DFT results

## Sr7CrTa4V4O24 (space group P1)
r2SCAN+U results
volume: 12.3 Å³ per atom

## MgVSiO4 (space group P4_122)
r2SCAN+U results
volume: 9.7 Å³ per atom

## AgAlTe2 (space group Ibam), no spin
r2SCAN+rVV10 results
volume: 29.1 Å³ per atom
observed: AgAlTe2 (I-42d): volume = 29.31 Å³/atom (diffraction)

## BaZnSi (space group P-6m2)
DFT (PBEsol) results
volume: 25.7 Å³ per atom
observed: BaZnSi (P63/mmc): volume = 26.90 Å³/atom (diffraction)

## Ti2MoHg (space group Fm-3m)
r2SCAN+rVV10 results
volume: 16.6 Å³ per atom

## Zn2Hf4N3 (space group P-3m1)
DFT (r2SCAN) results
volume: 13.8 Å³ per atom

## Lu2Hf3S9 (space group C2/m)
r2SCAN+D4 results
volume: 23.4 Å³ per atom

## KTiTaO5 (space group Pnma)
DFT (r2SCAN) results
volume: 14.8 Å³ per atom

## Hf3WC4 (space group Cmmm)
DFT (r2SCAN) results
volume: 11.8 Å³ per atom

## LuNb3O6 (space group R-3)
DFT (r2SCAN) results
volume: 14.4 Å³ per atom

## KB3C3N2 (space group P-6m2)
DFT (r2SCAN) results
volume: 16.1 Å³ per atom

## Sr3CrO5 (space group P4/nmm)
r2SCAN+U results
volume: 16.8 Å³ per atom

## KGaO2 (space group Pbca)
hybrid DFT (HSE06) results
volume: 15.2 Å³ per atom
observed: volume = 15.07 Å³/atom (diffraction)

## Ga2Te3 (space group Fd-3)
r2SCAN+rVV10 results
volume: 34.7 Å³ per atom

## Ba2Bi2O5 (space group P2_1/c)
r2SCAN+rVV10 results
volume: 18.3 Å³ per atom

## Nb9O (space group P-3m1)
DFT (r2SCAN) results
volume: 16.9 Å³ per atom

## InGaTa4Te4 (space group Pbam)
DFT (r2SCAN) results
volume: 27.1 Å³ per atom

## KMg3Sn2Sb3O15 (space group P-3)
r2SCAN+rVV10 results
volume: 12.0 Å³ per atom

## BaNi7Co2O18 (space group C2/m)
r2SCAN+U+rVV10 results
volume: 13.4 Å³ per atom

## NaScHf2S6 (space group C2/m)
DFT (r2SCAN) results
volume: 24.0 Å³ per atom

## TlHf9TaO21 (space group P-1)
DFT (r2SCAN) results
volume: 12.2 Å³ per atom

## Sn5Sb2Te8 (space group I4/mmm)
DFT (r2SCAN) results
volume: 32.7 Å³ per atom

## Ir2VAl (space group Fm-3m)
DFT (r2SCAN) results
volume: 13.9 Å³ per atom

## MnFe2Co3 (space group P4/mmm)
DFT (r2SCAN) results
volume: 11.5 Å³ per atom

## AgAl7F24 (space group P-1)
r2SCAN0 results
volume: 10.8 Å³ per atom

## Cs10Mg7Zn3As10 (space group C222)
DFT (r2SCAN) results
volume: 30.2 Å³ per atom

## Ti2Ir3Al (space group P-3m1)
DFT (r2SCAN) results
volume: 14.6 Å³ per atom

## LiRhZnSi (space group F-43m)
DFT (r2SCAN) results
volume: 12.7 Å³ per atom

## Sr3Ta2O8 (space group C2/c)
hybrid DFT (HSE06) results
volume: 15.3 Å³ per atom

## KScGeO4 (space group Pnma), no spin
r2SCAN+rVV10 results
volume: 13.6 Å³ per atom

## Cu6Hg3Sb4S12 (space group R3)
hybrid DFT (HSE06) results
volume: 22.1 Å³ per atom

## Zn2GaPN4 (space group I-4)
DFT (r2SCAN) results
volume: 10.6 Å³ per atom